strontium cadmium arsenide Sr₂CdAs₂ (space group Cmc2₁, orthorhombic) by HSE → formation energy -1.1 eV per atom
Ca₃Hg₄Po (space group P3̄m1, trigonal) by r²SCAN → magnetic moment 0.0 μB per atom
Ba(BF₄)F (space group P3, trigonal) by r2SCAN+rVV10 → volume 13 Å³ per atom
titanium tantalum nitride Ti₂TaN₃ (space group Immm, orthorhombic) by r²SCAN → formation energy -1.7 eV per atom
HfBO (space group P3̄m1, trigonal) by r2SCAN+rVV10 → calculated band gap 0.0 eV
Li₄Al₃Ge₃O₁₂Cl (space group P4̄3n, cubic) by r²SCAN → calculated least direct gap 5.00 eV
lanthanum rhodium silicide LaRhSi₃ (space group I4mm, tetragonal) by r²SCAN → phonon-limited resistivity at 300 K along the best direction in r2SCAN 29.18 μΩ cm, ratio of the highest to the lowest resistivity by direction in r2SCAN 1.12, phonon-limited resistivity at 77 K by Ziman's formula in r2SCAN 3.65 μΩ cm, rise of the phonon-limited resistivity with temperature at 300 K 0.39 % per K, Drude lifetime of the electrons at 300 K in r2SCAN 8.9 fs, plasma energy in r2SCAN 4.26 eV
cesium silver palladium chloride CsAgPdCl₆ (space group F4̄3m, cubic) by HSE → magnetic moment 0.0 μB per atom
CuGa₃P₂S₂ (space group P4̄m2, tetragonal) by HSE → calculated band gap 1.9 eV
Pd-Pt-Zn compound Pd₈Pt₁₁Zn₅ (space group P4/mmm, tetragonal) by r2SCAN, from the optical spectrum → plasma energy of the free electrons 3.19 eV
lithium mercury cadmium antimonide Li₃HgCd₂Sb₃ (space group I4̄m2, tetragonal) by r²SCAN → volume 25 Å³ per atom
Li₂CoO₂F (space group Cm, monoclinic) by r2SCAN+U → formation energy -2.2 eV per atom
6R-CaGe₂ (space group R3̄m, rhombohedral) by rev-vdW-DF2 → magnetic moment 0.0 μB per atom
calcium titanium arsenide Ca₅Ti₂As₆ (space group Pbam, orthorhombic) by r²SCAN → static dielectric constant 17
barium palladium silicide BaPdSi (space group P2₁3, cubic) by phonons alone in r2SCAN, at 300 K → mean free path of electrons at 300 K in r2SCAN 12.4 nm
sodium lead bromide NaPb₂Br₅ (space group I4/mcm, tetragonal) by DD-r2SCANH with spin-orbit coupling → calculated band gap 3.8 eV
Cs₄SnSiP₄ (space group C2, monoclinic) by r2SCAN+rVV10 → formation energy -0.4 eV per atom
Na₂S₂O₇ (space group P1̄, triclinic) by r²SCAN → density 2.64 g/cm³, energy above competing phases -89 meV/atom, cohesive energy 4.29 eV/atom; vs measured: density 2.658 g/cm³
gadolinium manganese hydride GdMn₂H₆ (space group F4̄3m, cubic), element: H by PET-OMat, harmonic, on a structure that the potential relaxed and DFT didn't → lowest optical phonon at Γ (negative if imaginary) by a learned potential -163 cm⁻¹, highest phonon at Γ without the LO shift by a learned potential 1766 cm⁻¹, lowest phonon among the waves that double the cell (negative if imaginary) by a learned potential -191 cm⁻¹, most imaginary phonon (negative, or 0 if there is none) by a learned potential -191 cm⁻¹, top of the phonon spectrum by a learned potential 1766 cm⁻¹
Cs2Zn(N3)4 (space group Pca21) by r²SCAN → volume 18 Å³ per atom; vs measured: volume 18.31 Å³/atom (diffraction)
potassium zinc oxide K₂ZnO₂ (space group Ibam, orthorhombic) by r2SCAN+rVV10, averaged at 300 K → mean hole mass 5.26 mₑ
MoSe₂O₇ (space group P1, triclinic) by r2SCAN+rVV10 → energy above competing phases 48 meV/atom
barium iridium silicide Ba₃Ir₄Si₄ (space group I4̄3m, cubic) by GGA-PBEsol → volume 20 Å³ per atom
chalcopyrite CaGeN₂ by HSE → calculated least direct gap 4.03 eV